With SevenNet-l3i5+D3(BJ) (machine-learned potential), we obtain for AlCs3F6 [No. 139] a volume per atom of 20.8 Å³ per atom. When AlCs3F6 (Fm-3m) is measured, the volume is 20.26 Å³/atom (diffraction).
With Tersoff (force field), we obtain for Ge-III (+1.5% isotropic strain within the (100) plane) a volume per atom of 22.2 Å³ per atom. Measurements on unstrained Ge (P43212) find a volume of 20.45 Å³/atom (diffraction).
With LDA, we obtain for β-cristobalite SiO2 [No. 122] a volume per atom of 13.0 Å³ per atom. When SiO2 (P3221) is measured, the volume is 12.56 Å³/atom (diffraction).
Calculations on NbSi2C3 [P3m1] (at 6 GPa) with GGA-PBEsol yield a volume per atom of 11.2 Å³ per atom.
With r²SCAN, we obtain for Ir2Cd2RbKCl12 [No. 5] a volume per atom of 29.0 Å³ per atom.
Calculations on ZnNi2Y2 [No. 71] with r2SCAN+rVV10 yield a volume per atom of 18.0 Å³ per atom.
With vdW-DF-C09, we obtain for CaIr2In2 [I4/mmm] (+2% uniaxial strain along [001]) a volume per atom of 21.6 Å³ per atom.
Calculations on B2 PbS (at p = 3 GPa) with HSE yield a volume per atom of 22.8 Å³ per atom. In experiments on PbS (Fm-3m) at ambient pressure, the volume is 25.86 Å³/atom (120 K, diffraction).
Calculations on Al3Cu2 [No. 164] (-1.6% isotropic strain within the (10-10) plane) with r²SCAN yield a volume per atom of 14.2 Å³ per atom.
With MACE-MPA-0 (machine-learned potential), we obtain for Ga3ZnNi4La2 [No. 115] (uniaxial strain ε = -2.4% along [110]) a volume per atom of 17.7 Å³ per atom.
Calculations on V5S4 [No. 87] (uniaxial strain ε = +0.5% along [001]) with PET-OMAD-S (machine-learned potential) yield a volume per atom of 13.6 Å³ per atom. Experimentally, unstrained V5S4 (I4/m) has a volume of 14.47 Å³/atom (diffraction).
With EAM (force field), we obtain for Al3AgCo2 [No. 156] a volume per atom of 14.9 Å³ per atom.
Calculations on Ag2GeSSe2 [No. 36] (+2.4% isotropic strain within the (001) plane) with PET-OMAD-S (machine-learned potential) yield a volume per atom of 24.2 Å³ per atom.
Calculations on Pt3CuGe6 [R-3m] (+1% uniaxial strain along [0001]) with MACE-MPA-0 (machine-learned potential) yield a volume per atom of 18.1 Å³ per atom.
With MACE-MPA-0 (machine-learned potential), we obtain for PdAu4FeSb [No. 123] (remark: not the ground state) a volume per atom of 19.2 Å³ per atom.
Calculations on Mn4WHf [No. 216] with r²SCAN yield a volume per atom of 12.9 Å³ per atom.
With SevenNet-0 (machine-learned potential), we obtain for Mn3B4 [No. 71] (+2% isotropic strain within the (010) plane) a volume per atom of 8.2 Å³ per atom. When unstrained Mn3B4 (Immm) is measured, the volume is 8.24 Å³/atom (diffraction).
With HSE, we obtain for Hg2Cd3SeTe4 [No. 160] a volume per atom of 34.1 Å³ per atom.
Calculations on AlKSe2 [No. 140] (-2.4% isotropic strain within the (001) plane) with PBEsol+D3(BJ) yield a volume per atom of 22.7 Å³ per atom.
With GGA-PBEsol, we obtain for GaSnF5 [No. 15] a volume per atom of 14.8 Å³ per atom.
With HSE, we obtain for YGaCl6 [R-3] a volume per atom of 24.9 Å³ per atom.
Calculations on PbSrSCl2 [No. 10] with rVV10 yield a volume per atom of 29.5 Å³ per atom.
With GGA-PBEsol, we obtain for Cd3MgSeTe3 [No. 38] a volume per atom of 32.4 Å³ per atom.
With PET-OMat-S (machine-learned potential), we obtain for PbNi7 [No. 225] a volume per atom of 12.3 Å³ per atom.
With r2SCAN+SOC, we obtain for Al5Cu2Ni2Rh [No. 99] (+1% isotropic strain within the (001) plane) a volume per atom of 12.6 Å³ per atom.
Calculations on AgTe2O5 [No. 15] with rev-vdW-DF2 yield a volume per atom of 15.1 Å³ per atom.
Calculations on In2Cd4AsPN8 [No. 6] with GGA-PBEsol yield a volume per atom of 13.8 Å³ per atom.
Calculations on CsSnI2Br [Pmmm] (started as P21/m) with GGA-PBEsol yield a volume per atom of 42.1 Å³ per atom.
Calculations on C16H4F6P2S2 [No. 2] with rVV10 (remark: doubtful: the cell isn't fully relaxed) yield a volume per atom of 12.3 Å³ per atom.
With GGA-PBEsol, we obtain for In5AsSb4 [I-4] a volume per atom of 33.3 Å³ per atom.
With SG4, we obtain for LaAg2O4 [I41/a] (-0.75% biaxial strain in the (001) plane) a volume per atom of 13.3 Å³ per atom.
With SevenNet-0 (machine-learned potential), we obtain for MnFe2Zn [P4/mmm] a volume per atom of 11.7 Å³ per atom.